{"formula": "orthorhombic germanium monosulfide", "sg": "#62", "xc": "GLLB-SC", "calculated smallest direct gap [eV]": 2.002, "measured": "smallest direct gap = 1.59 eV (single crystal, 295 K, photoreflectance)"}
{"formula": "zirconium titanate (ZrTiO4)", "sg": "#119", "case": "(100)-oriented surface, 7.8 Å thick film", "xc": "HSEsol", "ionization potential [eV]": 7.9}
{"formula": "CuIr2", "sg": "#140", "case": "(101)-oriented surface, 8.8 Å thick film", "xc": "PET-OMAD-S (machine-learned potential)", "surface energy [J/m²]": 1.7}
{"formula": "cubic perovskite strontium titanate", "xc": "GW (G0W0@PBE)", "calculated band gap [eV]": 3.4, "measured": "band gap = 3.2 eV (bulk)"}